[r2SCAN] Ti3Cu4Al2 (P6_3/mcm): volume = 14.2 Å³ per atom
[r2SCAN] Ba3Ir2O9 (R-3c): volume = 14.6 Å³ per atom
[r2SCAN] Ca7PbZr8(BO3)16(10-14) (R-3): surface energy = 0.92 J/m²
[r2SCAN] hexagonal iron monogermanide (remark: the magnetic order is undecided): largest atomic moment = 2.33 μB, magnetisation = 0.00 T, size of the spin polarisation at Fermi level = 0.00 %, lead of parallel spins over the best other order = -1.9 meV per magnetic atom [experiment: ordered moment = 1.7 μB (hexagonal, for Fe, neutron diffraction); FeGe (cubic B20, P213): saturation moment per atom = 0.5 μB]
[r2SCAN] DyCd5 (Cmmm): energy of formation = -0.21 eV per atom
[HSEsol] InAl2Sb3 (Cc): energy of formation = -0.24 eV per atom
[r2SCAN] HgAsO3(10-11) (P-31m): ionization potential = 7.33 eV
[r2SCAN] 6H-perovskite LiBa3Ir2O9, neutral oxygen vacancy: change of the net moment by a vacancy = 0.00 μB